Computed values

Formula; Symmetry; Case; Theory; Remark; Result; lab value
MgSiNSb; P3m1; -; RPBE; doubtful: the gap is so narrow that the bands may be inverted; direction-averaged hole mass mh (harmonic mean) 0.208 mₑ; -
Ge1 Se1 Sn2 Te2; P-3m1, trigonal; -; GGA-PBE; -; "a-axis length 4.356 angstrom; length of lattice vector c 10.67 angstrom; ρ 6.102 g/cm³; mean nearest-neighbour (NN) spacing 3.033 angstrom; shortest Te–neighbor distance in the first coordination shell 3.026 angstrom; longest Te–X distance (X = first-shell neighbor) 3.179 angstrom"; -
Ba1 Cu1 F1 Te1; P4/nmm, tetragonal; -; GGA-PBEsol; doubtful; static εr 13.9; -
rocksalt CaSe; Fm-3m, cubic; -; PBEsol+D3(BJ); -; calculated minimum vertical band gap 3.001 eV; smallest direct gap = 4.9 eV (NaCl type, single crystal, 2 K, direct gap at X point)
BaMnSb2; I4/mmm; -; rSCAN; -; largest local spin magnetic moment μ_spin 4.008 μ_B; ordered moment = 3.95 μB (for Mn, at 4 K, by neutron diffraction, on a single crystal)
Fe2 Ni3 Pt3; P4mm, tetragonal; -; LAK; -; total magnetic moment per atom 1.29 μ_B/atom; -
ZrCoBi; F-43m; -1.5% uniaxial strain along [001]; GGA-PBE; -; volume 19.8 Å³/atom; -
Hg8Se2Te3S3; Pm; -; GGA-PBE; -; volume 31.5 Å³/atom; -
Se2 V1; -; ultrathin sheet; rVV10; -; total magnetic moment per atom 0.27 μ_B/atom; -
ordered Sr0.5Ca0.5ZrO3; I-42m, tetragonal; -; GGA-PBEsol; -; "a-axis length 5.677 angstrom; length of lattice vector c 8.288 angstrom; ρ 5.050 g/cm³; mean nearest-neighbour (NN) spacing 2.169 angstrom; shortest O–neighbor distance in the first coordination shell 2.072 angstrom; longest O–X distance (X = first-shell neighbor) 2.087 angstrom"; -
La1 O6 Pb1 Sn2; R32, rhombohedral; -; r²SCAN+D3(BJ); -; calculated energy band gap 0.00 eV; -
Ag1 Ge1 Mn1 Pt1; F-43m, cubic; keeping the MnCoAgGe lattice; DFT-LDA; -; "average DOS within approximately ±0.2 eV of the Fermi level 0.437 states/eV per atom; average Fermi velocity 4.911 10⁵ m/s; DOS spin polarization near EF 5.45 %; largest local spin magnetic moment μ_spin 3.355 μ_B"; -